DFT results

With r²SCAN, we obtain for Al$_2$NP [No. 115] a mean atomic volume of 15 Å3/atom.
With MS0, we obtain for Y$_3$CuIn$_2$Al$_3$ [No. 189] a mean atomic volume of 22 Å3/atom.
When LiSH (Ama2) is measured, the volume is 15.90 Å³/atom (diffraction). Calculations on LiSH [No. 40] with r²SCAN yield a mean atomic volume of 16 Å3/atom.
With SevenNet-l3i5 (machine-learned potential), we obtain for V$_2$TaNbN$_4$ [No. 156] a mean atomic volume of 12 Å3/atom.